Calculated properties

Fe-langasite Sr₃Fe₃Si₂SbO₁₄ by r2SCAN+rVV10 (remark: not the ground state) → max. atomic spin moment ms 3.894 μB; vs experimental value: ordered moment = 4.31 μB (for Fe, 1.8 K, neutron powder diffraction)
MnFe₂CoNi₂ (space group P4mm, tetragonal), (110)-oriented surface, 3.5 Å film by PBEsol+DMFT → theoretical band-gap energy 0.00 eV
AcZn₂PN₄ (space group I-42m, tetragonal), V_{P}⁰ defect, 32-atom cell, from the pure elements by MACE-MPA-0 (machine-learned potential) → formation energy 11.57 eV
Ag4CuNiAl2Te8 (space group C2) by PET-OMat-S (machine-learned potential) → average volume per atom 29.6 A^3/atom
Mo₆Co (space group I4/mmm, tetragonal) by PBEsol+DMFT → theoretical band-gap energy 0.00 eV
GeSi₅ (space group P2₁/m, monoclinic), (010)-oriented surface, 7.7 Å film, hydrogen-capped by SevenNet-0 (machine-learned potential) → surface energy referenced to the bulk and molecular H₂ 0.029 J m-2
Ni₂Au₃CuSn₆ (space group P-31m, trigonal), Ag_{Au} defect (next to 2 Ni and 6 Sn), 1 in 9 by r2SCAN+SOC → mean density of states in a window of roughly ±0.4 eV centred on EF 0.386 states/eV per atom
Sr4Pt4InGaSn6 (space group P1) by EV93 → mean density of states in a window of roughly ±0.4 eV centred on EF 0.355 states/eV per atom